Calculated properties

InGaN₂ (Cm, #8)
functional: PBEsol
formation energy per atom: -0.2 eV/atom

MnRh₂Ga (Fm3̄m, #225)
functional: PBEsol
lowest zone-centre optic mode frequency (negative when imaginary): 190.1 cm^-1

Ca₄AsSeSCl (I4̄m2, #119)
functional: r2SCAN+D3(BJ)
frequency of the highest optical mode at Γ in the computed cell: 234.5 cm^-1
E_mix (ref. Ca₄AsS₂Cl and Ca₄AsSe₂Cl, both I4/mmm): 1.462 meV per atom

Li₂ZnGeSe₄ (I4̄2m, #121)
functional: PET-MAD-S 1.6 (machine-learned potential)
atomic volume: 23 Å^3/atom
experiment: Li2ZnGeSe4 (Pc): volume 23.15 Å³/atom (296 K, diffraction)

Hf₂CGe (R3m, #160)
functional: LDA
formation energy per atom: -0.9 eV/atom

TlAsS₂ (R3m, #160)
functional: PBEsol
remark: without LO-TO splitting
highest phonon wavenumber at q = 0 (without LO–TO splitting): 265 cm^-1

CaAlSb (I4/mmm), on the lattice of CaMgSb
functional: MS-PBEl
calculated E_gap: 0.0 eV

Ti₃Cu₄ (I4/mmm, #139), +0.5% uniaxial deformation along [001]
functional: HISS
calculated E_gap: 0.0 eV